First-principles data

Formula	Symmetry	Case	Theory	Remark	Result	expt.
In₂N₅Sc₂Y	R3m	+0.75% [11̄00] uniaxial strain	PBE	-	E(ε) − E(0) 0.489 meV atom⁻¹; tension-positive uniaxial stress 2.003 GPa	-
ordered Mg₀.₅Zn₀.₅O	R3m	-	PBEsol	-	lowest zone-centre optic mode frequency (negative when imaginary) 115.7 1/cm; mean high-frequency relative permittivity 3.908; static refractive index n(0) averaged over directions 1.977	-
CHfNZr	R3m	-	MS2	-	density of states within about 0.2 eV of the Fermi energy 0.230 states/eV per atom; ⟨v_F⟩ 8.874 10⁵ m/s	-
PtNiSi2	Pmc21	-	optB86b-vdW	-	mean atomic volume 13.6 Å³ per atom	-
TaNbWC3	P3m1	-1.5% uniaxial strain along [0001]	PET-OMAD-S (machine-learned potential)	-	mean atomic volume 10.7 Å³ per atom	-
Hf2ZrSnS8	P-42m	at 5 GPa	LDA	-	effective mass of electrons 0.24 m_0	-
WNbSe2Te2	P3m1	+1.6% biaxial strain in the (0001) plane	LDA	doubtful	density of states within about 0.4 eV of the Fermi energy 0.477 states/eV per atom	-
HfSSe	-	sheet, +1.6% uniaxial strain along a shortest lattice vector, other dimensions held	HSE06	-	calculated direct gap E_g,dir 1.646 eV	-
CuO	P42/mmc	-	LDA	-	ΔE_f -0.80 eV per atom	CuO (C2/c): formation enthalpy -156.1 kJ/mol (298 K)
InGaN2	P3m1	-	RPBE	-	calculated bandgap 0.44 eV	In0.5Ga0.5N (alloy, wurtzite, P63mc): band gap 1.75 eV (film, 295 K, optical absorption)
ordered KCl₀.₅Br₀.₅	Cm	-	PBEsol	-	total-energy difference E − E(ordered C2/m) -0.735 meV atom⁻¹	-
Ge₂O₆Sn	C2	(010)-plane biaxial strain: -1%	rigid-ion Morse (force field)	-	direction-averaged in-plane stress σ_ip (positive for tension) -0.361 GPa	-
tin selenide (SnSe)	-	two-dimensional structure, both in-plane lattice constants changed by +0.75%	WC	-	calculated direct gap E_g,dir 0.770 eV	-
PbSSeSn	R3m	(0001)-plane biaxial strain: -2%	PET-MAD-S 1.6 (machine-learned potential)	-	mean atomic volume 26.8 Å³ per atom	-
manganese selenide (MnSe)	R3̄m	at a pressure of 6 GPa	PBE	-	mean atomic volume 18.2 Å³ per atom	MnSe (P63mc) at ambient pressure: volume 24.70 Å³/atom (diffraction)
CoNiRu₂Si₄	Pm	-	MS2	-	density of states within about 0.2 eV of the Fermi energy 0.204 states/eV per atom; spin polarisation near the Fermi level 25.69 %; largest single-site spin moment (m_max) 0.572 μB	-